DFT results

DFT (r2SCAN) gives the hafnium manganese boride Hf2Mn6B (space group #225) a V/N of 14 A^3/atom.
Stillinger-Weber (force field) gives Cd3Hg2Zn3S8 (space group P3m1) (-1% uniaxial strain along [0001]) a V/N of 23 A^3/atom.
SevenNet-l3i5 (machine-learned potential) predicts that Sc6Cu2ZnAg3 intermetallic (space group #107) has a V/N of 19 A^3/atom.
rev-vdW-DF2 predicts that the molybdenum rhenium selenide MoReSe4 (space group #11) has a V/N of 21 A^3/atom.
SevenNet-l3i5 (machine-learned potential) predicts that Rh7Ni5 intermetallic (space group #25) has a V/N of 13 A^3/atom.
MACE-MPA-0 (machine-learned potential) gives tetragonal bilayer strontium ruthenate a V/N of 14 A^3/atom. Experimentally, Sr3Ru2O7 (I4/mmm) has a volume of 12.96 Å³/atom (diffraction).
DFT (PBEsol) predicts that FeAu2Ag6 intermetallic (space group #12) has a V/N of 16 A^3/atom.
rVV10 gives C3H3N7O3 (space group #2) (-0.8% equibiaxial strain in (100)) a V/N of 11 A^3/atom. Experiment gives unstrained C3H3N7O3 (P-1) a volume of 10.86 Å³/atom (150 K, diffraction).
rev-vdW-DF2 predicts that Ta2Mo2S7Te (space group #156) (-0.5% strain applied along the [1-100] axis) has a V/N of 20 A^3/atom.
DFT (r2SCAN) predicts that the yttrium ruthenium platinum silicide Y2RuPt3Si4 (space group #115) has a V/N of 17 A^3/atom.
DFT (r2SCAN) predicts that the tantalum tin oxide Ta2SnO6 (space group #15) (external pressure of 20 GPa) has a V/N of 11 A^3/atom. Experimentally, Ta2SnO6 (Cc) at ambient pressure has a volume of 12.85 Å³/atom (diffraction).
DFT (r2SCAN) gives Ti4MoCu3 intermetallic (space group #123) (-2.4% strain applied along the [100] axis) a V/N of 15 A^3/atom.
r2SCAN+D3(BJ) predicts that 1T-titanium disulfide (+1% strain applied along the [0001] axis) has a V/N of 19 A^3/atom. As measured, unstrained TiS2 (P-3m1) has a volume of 19.14 Å³/atom (diffraction).
DFT (r2SCAN) gives TiCoSi (space group Pnma) (-2.4% biaxial strain in the (001) plane) a V/N of 12 A^3/atom.
PBEsol+U predicts that rhombohedral Gd6UO12 has a V/N of 15 A^3/atom.
DFT (PBEsol) predicts that Ir3Fe3Pd intermetallic (space group #63) (external pressure of 9 GPa) has a V/N of 13 A^3/atom.
DFT (r2SCAN) predicts that K4Li2AlGaP4 (space group I222) (at 4 GPa) has a V/N of 21 A^3/atom.
PET-OMAD-S (machine-learned potential) gives the strontium tin selenide SrSn2Se3 (space group #71) (-1.2% strain applied along the [010] axis) a V/N of 27 A^3/atom.
hybrid DFT (HSE06) predicts that the lanthanum indium oxide La2InO2 (space group #139) (+0.8% equibiaxial strain in (001)) has a V/N of 25 A^3/atom.
r2SCAN+D3(BJ) gives palladium diselenide (space group #194) a V/N of 21 A^3/atom. Measurements on PdSe2 (Pbca) find a volume of 21.20 Å³/atom (diffraction).
DFT (r2SCAN) gives Ti3Ni5Al2 intermetallic (space group #123) a V/N of 13 A^3/atom.
DFT (r2SCAN) gives Y4AsP2Se (space group P2/m) a V/N of 24 A^3/atom.
DFT (r2SCAN) predicts that Y4SiGeTe2 (space group #10) has a V/N of 28 A^3/atom.
DFT (r2SCAN) predicts that CaZn intermetallic (space group #123) has a V/N of 24 A^3/atom.
PET-OMat-S (machine-learned potential) predicts that the cerium gold germanide CeAuGe (space group #186) (-2.4% equibiaxial strain in (11-20)) has a V/N of 22 A^3/atom. When unstrained CeAuGe (P63mc) is measured, the volume is 22.79 Å³/atom (diffraction).
SevenNet-0 (machine-learned potential) predicts that Fe2CoNiGe8 (space group Immm) (-1.6% biaxial strain in the (010) plane) has a V/N of 17 A^3/atom.
DFT (r2SCAN) predicts that the indium gallium phosphide In3Ga2P5 (space group #5) has a V/N of 23 A^3/atom.
DFT (PBEsol) gives SbPSe (space group #129) a V/N of 22 A^3/atom.
DFT (PBEsol) predicts that Ir2Co2NiAl5 intermetallic (space group #12) has a V/N of 12 A^3/atom.
PBEsol+SOC predicts that the tungsten aluminum germanide WAlGe (space group #107) has a V/N of 15 A^3/atom.
EAM (force field) gives WAl5 intermetallic (space group #155) (remark: doubtful: it relaxed to a cell whose proportions differ from the given one's by over 8%) a V/N of 17 A^3/atom.
DFT (r2SCAN) predicts that PtCo3Al4 intermetallic (space group #123) (-0.75% strain applied along the [110] axis) has a V/N of 12 A^3/atom.